crystal	symmetry	system	functional	remark	result	experiment
hafnium zirconium nitride HfZr2N3	I4/mmm, #139	(001) face, 20.6 Å film	GGA-PBE	-	surface energy 1.44 J/m2	-
ordered GaSe0.625S0.375	P1, #1	Br(S) defect (site 2 of 3), 1 in 6	DFT-LDA	doubtful: it includes the strain energy of another functional's geometry	substitution energy 1.06 eV	-
β-GaAlO3 (100) surface	-	6.0 Å film	DFT-LDA	-	calculated band gap 2.97 eV	GaAlO3 (alloy, R-3c): band gap = 6.45 eV (film, XPS energy-loss onset)
Ti-Co-Ga compound Ti2Co3Ga	P63/mmc, #194	-	GGA-PBE	-	density of states within about 0.4 eV of the Fermi level 1.289 states/eV per atom	-
Ag-Cu compound AgCu6	C2/m, #12	(001) face, 5.7 Å film	r²SCAN	-	work function 4.37 eV	-
galena (PbS)	Fm-3m	(110) surface, 8.3 Å film	GGA-PBE	-	electron affinity 3.26 eV	PbS (Fm-3m): electron affinity = 4.6 eV (300 K)
titanium niobium aluminum carbide TiNbAlC	P-3m1, #164	-	GGA-PBE	-	density of states within about 0.4 eV of the Fermi level 0.339 states/eV per atom	-
barium tantalum tin oxide Ba2TaSnO6	Fm-3m, #225	-	r²SCAN	-	energy of formation -2.80 eV/atom	-
Si4Ge3C	P-43m, #215	-	GGA-PBEsol	-	longitudinal speed of sound in a polycrystal 6.851 km/s; transverse speed of sound in a polycrystal 4.006 km/s; elastic Debye temperature 504.0 K	-
B5N3As2	R3m, #160	V(N)[0] defect (site 3 of 3), 40-atom cell, from the pure elements	rSCAN	doubtful: it includes the strain energy of another functional's geometry	defect formation energy 1.06 eV	-
ordered Mg0.5Zn0.5O (11-20) surface	R3m, #160	9.7 Å film	r²SCAN	-	mean distance to the nearest neighbour 1.923 Å; distance between the film's outermost nuclei 8.084 Å; shortest distance between two atoms 1.851 Å	-
SiC4	R3m	neutral C vacancy (site 1 of 8), 40-atom cell	GGA-PBE	doubtful	net spin moment of the cell 0.124 μB; largest spin moment on one atom 0.024 μB	-
Si3GeSn2	Imm2, #44	-	GGA-PBEsol	-	lattice constant a 4.116 Å; lattice constant b 4.131 Å; lattice constant c 17.56 Å; density 4.385 g/cm³; mean distance to the nearest neighbour 2.497 Å; shortest distance between two atoms other than H 2.415 Å	-
double perovskite cesium sodium scandium chloride	Fm-3m, #225	La(Sc) defect, 1 in 4	GGA-PBE	-	calculated widest gap near the Fermi level 4.048 eV; calculated gap between filled and empty levels 4.048 eV	-
1T-titanium diselenide	P-3m1, #164	2D slab, 1 layer	PET-OMAD-S (machine-learned potential)	doubtful: it includes the strain energy of another functional's geometry	energy of formation -1.12 eV/atom	-
TiC (titanium monocarbide)	P63/mmc, #194	(0001) face, 12.9 Å film	PET-OMAD-S (machine-learned potential)	-	surface energy 1.92 J/m2	TiC (Fm-3m): mean surface energy = 1.19 J/m² (polycrystal)